Computed values

formula; space group; case; theory; result; observed
Ag; Fm-3m; at 1.5 GPa; SCC-DFTB (tight binding); volume 19.0 Å³ per atom; Ag (Fm-3m) at ambient pressure: volume = 17.05 Å³/atom (293 K, diffraction)
CuAu-type GaInAs2; -; -; PET-OMAD-S (machine-learned potential); "elastic constant C44 37.71 GPa; Poisson's ratio (Hill average) 0.286; Vickers hardness (empirical estimate) 4.354 GPa; longitudinal speed of sound in a polycrystal 4.196 km/s; transverse speed of sound in a polycrystal 2.298 km/s; elastic Debye temperature 259.4 K"; -